First-principles data

| crystal | symmetry | system | lab value | theory | remark | result |
|---|---|---|---|---|---|---|
| CsKTl<sub>2</sub>Pb<sub>2</sub> | P4mm, tetragonal | - | - | PBEsol | - | c<sub>44</sub> 4.17 GPa; isotropic Poisson ratio (VRH) 0.306; polycrystalline longitudinal sound velocity 1.767 km/s; polycrystalline transverse sound velocity 0.935 km/s; θ<sub>D</sub> from elastic constants 92.31 K |
| BaAl2C2 | P-3m1 | - | - | PET-OMAD-S (machine-learned potential) | - | c<sub>44</sub> 72.47 GPa; isotropic Poisson ratio (VRH) 0.204; polycrystalline longitudinal sound velocity 6.596 km/s; polycrystalline transverse sound velocity 4.022 km/s; θ<sub>D</sub> from elastic constants 534.8 K |
| NbNiCu2 | P4mm | - | - | MACE-MPA-0 (machine-learned potential) | doubtful: it relaxed to a cell whose proportions differ from the given one's by over 8% | c<sub>44</sub> 92.96 GPa; isotropic Poisson ratio (VRH) 0.351; polycrystalline longitudinal sound velocity 4.995 km/s; polycrystalline transverse sound velocity 2.391 km/s; θ<sub>D</sub> from elastic constants 337.3 K |
| Ca<sub>2</sub>Pd<sub>3</sub>Sb | R-3m, rhombohedral | - | - | MACE-MPA-0 (machine-learned potential) | - | c<sub>44</sub> 22.81 GPa; isotropic Poisson ratio (VRH) 0.312; polycrystalline longitudinal sound velocity 4.019 km/s; polycrystalline transverse sound velocity 2.102 km/s; θ<sub>D</sub> from elastic constants 255.7 K |
| PdCuAsO | P4/nmm, tetragonal | - | - | MACE-MPA-0 (machine-learned potential) | - | c<sub>44</sub> 4.62 GPa; isotropic Poisson ratio (VRH) 0.380; polycrystalline longitudinal sound velocity 3.378 km/s; polycrystalline transverse sound velocity 1.489 km/s; θ<sub>D</sub> from elastic constants 194.1 K |
| Ca<sub>2</sub>PdIn | P4/mmm, tetragonal | - | - | PET-MAD-S 1.6 (machine-learned potential) | - | c<sub>44</sub> 29.97 GPa; isotropic Poisson ratio (VRH) 0.297; polycrystalline longitudinal sound velocity 3.898 km/s; polycrystalline transverse sound velocity 2.095 km/s; θ<sub>D</sub> from elastic constants 239.1 K |
| Te | P3<sub>1</sub>21, trigonal | pressurized to 2 GPa | Te (P3121): C44 30.9 GPa (at room temperature, on a single crystal); Te (P3121) at ambient pressure: Debye temperature 153 K (low temperature limit); Te (P3221) at ambient pressure: transverse speed of sound 1.41 km/s (polycrystal, 98% dense, ultrasonic pulse-echo); Te (hexagonal, P3121) at ambient pressure: Poisson's ratio 0.33, longitudinal speed of sound 2610 m/s, or 2.61 km/s (293 K) | PBEsol | - | c<sub>44</sub> 58.37 GPa; isotropic Poisson ratio (VRH) 0.257; polycrystalline longitudinal sound velocity 3.597 km/s; polycrystalline transverse sound velocity 2.058 km/s; θ<sub>D</sub> from elastic constants 217.9 K |
| dolomite-type SrMgC<sub>2</sub>O<sub>6</sub> | - | - | - | SevenNet-l3i5 (machine-learned potential) | - | c<sub>44</sub> 28.72 GPa; isotropic Poisson ratio (VRH) 0.311; polycrystalline longitudinal sound velocity 6.245 km/s; polycrystalline transverse sound velocity 3.268 km/s; θ<sub>D</sub> from elastic constants 476.9 K |
| Zn4Se3Te | P3m1 | - | - | PET-MAD-S 1.6 (machine-learned potential) | - | c<sub>44</sub> 23.69 GPa; isotropic Poisson ratio (VRH) 0.289; polycrystalline longitudinal sound velocity 4.171 km/s; polycrystalline transverse sound velocity 2.273 km/s; θ<sub>D</sub> from elastic constants 261.0 K |
| Ti3TaRu4 | P4/mmm | - | - | PET-OMat-S (machine-learned potential) | - | c<sub>44</sub> 88.72 GPa; isotropic Poisson ratio (VRH) 0.305; polycrystalline longitudinal sound velocity 5.828 km/s; polycrystalline transverse sound velocity 3.088 km/s; θ<sub>D</sub> from elastic constants 417.0 K |
| Hf<sub>6</sub>NiGe<sub>2</sub> | P-62m, hexagonal | - | - | PET-OMat-S (machine-learned potential) | - | c<sub>44</sub> 77.86 GPa; isotropic Poisson ratio (VRH) 0.289; polycrystalline longitudinal sound velocity 4.129 km/s; polycrystalline transverse sound velocity 2.250 km/s; θ<sub>D</sub> from elastic constants 279.5 K |
| Li6OTe2 | P-3m1 | - | - | SevenNet-l3i5 (machine-learned potential) | - | c<sub>44</sub> 15.84 GPa; isotropic Poisson ratio (VRH) 0.308; polycrystalline longitudinal sound velocity 3.980 km/s; polycrystalline transverse sound velocity 2.097 km/s; θ<sub>D</sub> from elastic constants 270.6 K |
| KAg<sub>3</sub>HfSe<sub>4</sub> | P-43m, cubic | - | - | PBEsol+SOC | - | c<sub>44</sub> 0.60 GPa; isotropic Poisson ratio (VRH) 0.453 |
| KRuF6 | P312 | - | - | SevenNet-0 (machine-learned potential) | - | c<sub>44</sub> 9.65 GPa; isotropic Poisson ratio (VRH) 0.338; polycrystalline longitudinal sound velocity 2.444 km/s; polycrystalline transverse sound velocity 1.210 km/s; θ<sub>D</sub> from elastic constants 149.6 K |
| La<sub>2</sub>RhCuC | P4/mmm, tetragonal | - | - | PET-MAD-S 1.6 (machine-learned potential) | - | c<sub>44</sub> 15.85 GPa; isotropic Poisson ratio (VRH) 0.345; polycrystalline longitudinal sound velocity 4.557 km/s; polycrystalline transverse sound velocity 2.216 km/s; θ<sub>D</sub> from elastic constants 266.0 K |
| Zr<sub>5</sub>RuAl<sub>4</sub> | P4/mmm, tetragonal | - | - | PET-MAD-S 1.6 (machine-learned potential) | - | c<sub>44</sub> 75.59 GPa; isotropic Poisson ratio (VRH) 0.286; polycrystalline longitudinal sound velocity 5.567 km/s; polycrystalline transverse sound velocity 3.050 km/s; θ<sub>D</sub> from elastic constants 379.9 K |
| KLiHgTe<sub>2</sub> | I-4m2, tetragonal | - | - | PET-OMAD-S (machine-learned potential) | - | c<sub>44</sub> 3.15 GPa; isotropic Poisson ratio (VRH) 0.344; polycrystalline longitudinal sound velocity 2.303 km/s; polycrystalline transverse sound velocity 1.123 km/s; θ<sub>D</sub> from elastic constants 121.1 K |
| HfZrMoIr | P4mm, tetragonal | - | - | MACE-MPA-0 (machine-learned potential) | - | c<sub>44</sub> 60.06 GPa; isotropic Poisson ratio (VRH) 0.327; polycrystalline longitudinal sound velocity 4.616 km/s; polycrystalline transverse sound velocity 2.341 km/s; θ<sub>D</sub> from elastic constants 297.5 K |
| Sc2CuGa3 | P3m1 | - | - | MACE-MPA-0 (machine-learned potential) | - | c<sub>44</sub> 65.31 GPa; isotropic Poisson ratio (VRH) 0.204; polycrystalline longitudinal sound velocity 5.235 km/s; polycrystalline transverse sound velocity 3.192 km/s; θ<sub>D</sub> from elastic constants 404.6 K |
| YAu<sub>3</sub>P | I4mm, tetragonal | - | - | PET-OMAD-S (machine-learned potential) | - | c<sub>44</sub> 26.10 GPa; isotropic Poisson ratio (VRH) 0.399; polycrystalline longitudinal sound velocity 3.524 km/s; polycrystalline transverse sound velocity 1.442 km/s; θ<sub>D</sub> from elastic constants 182.4 K |
| Ti3Ge | Pm-3m | - | - | PET-OMAD-S (machine-learned potential) | - | c<sub>44</sub> 59.21 GPa; isotropic Poisson ratio (VRH) 0.381 |
| HgBe<sub>2</sub>S<sub>2</sub>Se | R3m, rhombohedral | - | - | PET-OMAD-S (machine-learned potential) | - | c<sub>44</sub> 31.23 GPa; isotropic Poisson ratio (VRH) 0.299; polycrystalline longitudinal sound velocity 4.495 km/s; polycrystalline transverse sound velocity 2.407 km/s; θ<sub>D</sub> from elastic constants 304.7 K |
| Ge5S4Se | R-3m | - | - | PBEsol | - | c<sub>44</sub> 74.24 GPa; isotropic Poisson ratio (VRH) 0.202; polycrystalline longitudinal sound velocity 5.385 km/s; polycrystalline transverse sound velocity 3.292 km/s; θ<sub>D</sub> from elastic constants 402.1 K |
| NiAgGaAl | F-43m | - | - | PBEsol | - | c<sub>44</sub> 51.82 GPa; Drude plasma energy ħω_p averaged over directions 7.143 eV; product of resistivity and electron mean free path, averaged over directions 9.997 10⁻¹⁶ Ω m²; isotropic Poisson ratio (VRH) 0.413 |
| In<sub>5</sub>P<sub>2</sub>As<sub>2</sub>Sb | I-4m2, tetragonal | - | - | PET-OMat-S (machine-learned potential) | - | c<sub>44</sub> 32.78 GPa; isotropic Poisson ratio (VRH) 0.279; Vickers hardness (empirical model) 3.738 GPa; polycrystalline longitudinal sound velocity 3.983 km/s; polycrystalline transverse sound velocity 2.206 km/s; θ<sub>D</sub> from elastic constants 236.5 K |
| Ir<sub>3</sub>PtRh<sub>4</sub> | R-3m, rhombohedral | - | - | MACE-MPA-0 (machine-learned potential) | - | c<sub>44</sub> 149.6 GPa; highest zone-center phonon frequency of the computed cell 220.2 cm⁻¹; ΔH<sub>mix</sub> relative to IrRh (R-3m) and PtRh (R-3m) 18.77 meV atom⁻¹; isotropic Poisson ratio (VRH) 0.289; polycrystalline longitudinal sound velocity 5.711 km/s; polycrystalline transverse sound velocity 3.109 km/s |
| Ti2Mo2GeSi | P4mm | - | - | MACE-MPA-0 (machine-learned potential) | doubtful: the cell is unstable against strain in DFT | c<sub>44</sub> 88.56 GPa; isotropic Poisson ratio (VRH) 0.388 |
| rhombohedral perovskite BiAlO<sub>3</sub> | - | - | - | PET-OMAD-S (machine-learned potential) | - | c<sub>44</sub> 64.32 GPa; isotropic Poisson ratio (VRH) 0.269; polycrystalline longitudinal sound velocity 5.259 km/s; polycrystalline transverse sound velocity 2.958 km/s; θ<sub>D</sub> from elastic constants 440.3 K |
| CuHf<sub>2</sub>As<sub>3</sub> | P-4m2, tetragonal | - | - | PET-OMat-S (machine-learned potential) | - | c<sub>44</sub> 17.18 GPa; isotropic Poisson ratio (VRH) 0.364; polycrystalline longitudinal sound velocity 3.945 km/s; polycrystalline transverse sound velocity 1.824 km/s; θ<sub>D</sub> from elastic constants 232.0 K |
| Ca<sub>2</sub>BiI | R-3m, rhombohedral | - | - | PET-OMAD-S (machine-learned potential) | - | c<sub>44</sub> 13.57 GPa; isotropic Poisson ratio (VRH) 0.268; polycrystalline longitudinal sound velocity 2.930 km/s; polycrystalline transverse sound velocity 1.649 km/s; θ<sub>D</sub> from elastic constants 168.2 K |
| CdZn<sub>4</sub>S<sub>2</sub>Te<sub>3</sub> | R3m, rhombohedral | - | - | Stillinger-Weber (force field) | - | c<sub>44</sub> 26.35 GPa; isotropic Poisson ratio (VRH) 0.315; polycrystalline longitudinal sound velocity 4.704 km/s; polycrystalline transverse sound velocity 2.445 km/s; θ<sub>D</sub> from elastic constants 275.3 K |
| SrIr<sub>2</sub>Si<sub>2</sub> | I4/mmm, tetragonal | - | - | PET-OMAD-S (machine-learned potential) | - | c<sub>44</sub> 87.65 GPa; isotropic Poisson ratio (VRH) 0.201; polycrystalline longitudinal sound velocity 4.780 km/s; polycrystalline transverse sound velocity 2.926 km/s; θ<sub>D</sub> from elastic constants 370.5 K |